r2SCAN run on Co3Fe (Pm-3m) finished: bulk modulus = 202 GPa
r2SCAN+rVV10 run on Ca4MgTe2S3 (R-3m) finished: shear modulus = 38 GPa, Young's modulus = 92 GPa
r2SCAN run on SrY2Al2Ge2Te3 (R3m) finished: calculated band gap = 0.00 eV
r2SCAN run on GaSc6N6 (P4/nmm) finished: density = 4.62 g/cm³, energy above competing phases = 65 meV/atom, cohesive energy = 6.23 eV/atom, states at Fermi level = 0.11 per eV per atom
HSE06 run on Sn2K2O3 (I213) finished: calculated least direct gap = 1.79 eV
r2SCAN+U run on BaSr3Fe2Ti2O12 (P4/mmm), neutral O vacancy, O-rich finished: formation energy = 0.42 eV
a hybrid's calculation of manganese's light (HSE06 ΔSCF on r2SCAN+U's structure, scaled to measurement) run on thallium cadmium fluoride (TlCdF3) (P4/nmm) finished: energy of Mn²⁺'s emission = 2.19 eV
r2SCAN+rVV10 run on Ge7As (P-3m1) finished: shear modulus = 51 GPa, Young's modulus = 122 GPa